Simulation summary

At the r2SCAN level, PbY4N3 (space group P63/mmc) shows a bulk modulus of 122 GPa.
According to r2SCAN+rVV10, GaTlSe₂ (space group I4/mcm) has a magnetic moment of 0.00 μB per atom.
According to r2SCAN, the (001) surface of Ba3Ti2O7 (space group I4/mmm) has an ionization energy of 3.35 eV.
At the PBEsol level, Al₃Fe₄Ti₂ (space group R-3m) shows a formation energy of -0.29 eV per atom.
At the r2SCAN level, ordered Ga₀.₇₅Al₀.₂₅N (space group Pmn2₁) shows a bulk modulus of 201 GPa.
According to r2SCAN, LiAlPO₅H (space group P-1) has a volume of 8.9 Å³ per atom. In the lab, it shows a volume of 8.90 Å³/atom (diffraction).
According to r2SCAN, Ta₂HfB₄ (space group Immm) has a magnetic moment of 0.00 μB per atom.
According to r2SCAN+rVV10, stibioclaudetite (SbAsO3) (space group P21/c) has a formation energy of -1.39 eV per atom.
At the r2SCAN level, Ga₂Co₅Fe (space group P4/mmm) shows a volume of 11.5 Å³ per atom.
At the r2SCAN level, a (10-11)-oriented Au₁₇Ca₂ surface (space group R-3m) (remark: perhaps lowered by a distortion) shows a surface energy of 0.79 J/m².
At the r2SCAN+U level, MoNaO₂ (space group R-3m) shows a shear modulus of 58 GPa and a Young's modulus of 148 GPa.
At the the RPA on the spins' coupling (on r2SCAN+U's orbitals) level, CuH₄P₂O₄ (space group Pbca) (remark: too small to rank the orders) shows a lead of parallel spins by the RPA of 0.0 meV per magnetic atom.
At the r2SCAN level, the (110) surface of Gd2Ru2O7 (space group Fd-3m) shows a work function of 4.20 eV.
According to G0W0 with the Bethe-Salpeter equation (from r2SCAN), Ca2TiSnGe2O10 (space group P-1) has a calculated optical gap by G0W0 and the Bethe-Salpeter equation of 4.12 eV, an energy of the lowest direct exciton by G0W0 and the Bethe-Salpeter equation of 4.17 eV and a calculated binding energy of the exciton that the optical gap counts of 1.55 eV.
According to HSE06, CdLiCl₃ (space group P2₁/m) has a calculated least direct gap of 5.29 eV and a calculated band gap with spin-orbit coupling of 5.22 eV.
At the r2SCAN level, a (101)-oriented Ir₂La₆O surface (space group P2₁/c) shows a surface energy of 0.83 J/m².
At the r2SCAN level, AlNa₂BO₄ (space group I-4) shows a magnetic moment of 0.00 μB per atom.
According to r2SCAN, hexagonal MgB₂ has a density of 2.66 g/cm³, an energy above competing phases of -29 meV/atom, a cohesive energy of 4.88 eV/atom and a states at Fermi level of 0.22 per eV per atom. Experiment gives MgB2 (P6/mmm) a density of 2.63 g/cm³ (X-ray density) and a cohesive energy of 323.3 kcal/mol (derived from the formation enthalpy).
According to PBEsol, CrNbGe (space group P-62m) has a density of 8.40 g/cm³ and a states at Fermi level of 0.56 per eV per atom.
At the r2SCAN level, CuLiTe (space group F-43m) shows a density of 5.82 g/cm³, an energy above competing phases of 16 meV/atom and a cohesive energy of 3.20 eV/atom.
According to r2SCAN, a (101)-oriented Al₈Mn₄Y surface (space group I4/mmm) has a surface energy of 1.64 J/m².
At the r2SCAN level, HgP (space group C2/m) shows a bulk modulus of 29 GPa.
According to r2SCAN+U, Ni2Mo3O8 (space group P63mc) has a formation energy of -1.67 eV per atom.
At the AFQMC on cohesion (with the RPA's size correction) level, YAl2N3 (space group Cmc21) shows a cohesive energy by AFQMC of 5.97 eV per atom and a share of the cohesive energy that comes from correlation of 35 %.
At the AFQMC on cohesion (against r2SCAN) level, Ca2Mg(BO3)2 (space group C2/m) shows a correction by AFQMC to the cohesive energy of -0.09 eV per atom.
At the harmonic phonons (r2SCAN, with PBEsol+U's Born charges) level, spinel CdCr2S4 (space group Fd-3m) shows a lowest optical phonon at Γ (negative if imaginary) by r2SCAN of 96 cm⁻¹, a highest phonon at Γ without the LO shift by r2SCAN of 387 cm⁻¹, a lowest phonon among the waves that double the cell (negative if imaginary) by r2SCAN of 59 cm⁻¹, a most imaginary phonon (negative, or 0 if there is none) by r2SCAN of 0 cm⁻¹, a top of the phonon spectrum by r2SCAN of 389 cm⁻¹ and a mean phonon frequency by r2SCAN of 238 cm⁻¹. When it is measured, the highest zone-centre phonon is 396 cm⁻¹ (cubic spinel, single crystal, Raman scattering).
According to r2SCAN, Cr₂Cu₅O₁₀ (space group P-1) (remark: the magnetic order is undecided) has a magnetic moment of 0.18 μB per atom.
At the r2SCAN+rVV10 level, Zn5In2Te8 (space group P2) shows a formation energy of -0.49 eV per atom.
According to r2SCAN, CdSiAsP (space group Cc) has a volume of 22.5 Å³ per atom.
According to r2SCAN+DMFT at 600 K with a fixed double counting, paramagnetic, Cr₅B₃ (space group I4/mcm) has a paramagnet's gap by DMFT of 0.0 eV, a mass enhancement by DMFT of 1.25, an electronic heat capacity coefficient γ by DMFT, per formula unit of 15.5 mJ/(mol K²), a largest instantaneous local moment along one axis by DMFT of 1.87 μB and a paramagnet's largest lasting local moment along one axis by DMFT of 0.16 μB. As measured, it has a band gap of 0 eV (metallic, no gap).
At the r2SCAN level, the (001) surface of Ti2S3 (space group C2/m) shows a surface energy of 0.64 J/m².
At the r2SCAN level, SiBrCl₂ (space group P2₁/c) shows an electronic permittivity by r2SCAN of 2.71.